Computed values

[HSE06+D3] alpha-MnSO4 (remark: D3 may have made this false): calculated direct gap Eg^dir = 6.10 eV
[B3LYP] ErBiW2O9 in Pnma, on the r2SCAN structure (remark: 4f levels left out): calculated direct gap Eg^dir = 4.73 eV
[SCAN] wurtzite-derived Zn2PN3: calculated direct gap Eg^dir = 3.82 eV
[revPBE+D3] SnCu2Tl2S4 in No. 72 (remark: D3 may have made this false): calculated direct gap Eg^dir = 0.70 eV
[HSE06 hybrid DFT] spinel WNa2O4: calculated direct gap Eg^dir = 6.68 eV
[G0W0 from r²SCAN, plus r²SCAN's shift by spin-orbit coupling] tetragonal TlSe, structure relaxed with r2SCAN+rVV10: calculated direct gap Eg^dir = 1.20 eV [experiment: smallest direct gap 1.05 eV (along c, polarised optical measurement)]
[GLLB-SC] tetragonal InAgS2, r2SCAN-optimized structure: calculated direct gap Eg^dir = 1.44 eV [experiment: band gap 1.87 eV (tetragonal chalcopyrite)]
[BLYP] SrO2 in No. 139: calculated direct gap Eg^dir = 3.08 eV